- NbTi(110) surface (P4/mmm, #123), 9.7-Å-thick slab: DFT (r2SCAN) γ_surf 2.1 J m-2
- In6Zr5Hf(001) surface (Immm, #71), 19.8-Å-thick slab: DFT (r2SCAN) density of electronic states g(E) within roughly 0.2 eV on either side of the Fermi level 0.680 states/eV per atom
- HfK2HF5 (Amm2, #38): evGW@r2SCAN computed electronic band gap 9.5 eV
- Ge2Sb4Se3Te5 (R3m, #160): DFT (LDA) computed energy of the lowest unoccupied state relative to the highest occupied state 0.147 eV
- TlRbS (C2/m, #12): DFT (r2SCAN) a-axis length 13.41 angstrom, cell length b 4.421 angstrom, cell parameter along the c axis 7.721 angstrom
- BiRhSe(001) surface (P2_13, #198), 12.6-Å-thick slab: DFT-PBEsol ionisation energy 4.5 eV
- TaLaO4 (P2/c, #13): DFT-PBEsol V/N 14 Å^3/atom [observed: TaLaO4 (Cmc21): volume = 13.72 Å³/atom (diffraction)]
- ZrHf2Se6 (P-31m): HSE06+D3(BJ) computed electronic band gap 1.1 eV